First-principles data

Within r²SCAN+U, NiCoO3 (nickel cobalt oxide) [P-1, #2] is found to have a net spin moment of 0.00 μB per atom.

Within DFT (PBEsol), the (21-30) facet of ordered ZnZr0.75Ti0.25N2 [P3m1, #156] is found to have a γ_surf of 1.74 J/m².

Within r²SCAN+rVV10, the (110) facet of Zn2AuAlTe4 (zinc gold aluminum telluride) [I-42m, #121] is found to have a γ_surf of 0.41 J/m².

Within HSEsol, AgAu4I5 [C2221] is found to have a V/N of 34.0 A^3/atom.

Within r²SCAN+rVV10, Tl2SiF6 (thallium fluorosilicate) [P6_3mc, #186] is found to have a V/N of 15.4 A^3/atom.

Fe3Pt [Pm-3n] was studied in DFT (r2SCAN), where its V/N equals 13.2 A^3/atom. In experiments on Fe3Pt (Pm-3m), the volume is 12.97 Å³/atom (diffraction).

Within DFT (r2SCAN), the (110) facet of cubic rhenium(VI) oxide is found to have a γ_surf of 0.87 J/m².

Within r²SCAN+rVV10, ZnTeSeO5 [Cc, #9] is found to have a density of 5.40 g/cm³, a formation energy with respect to competing phases of 49 meV per atom and an atomisation energy per atom of 3.76 eV per atom.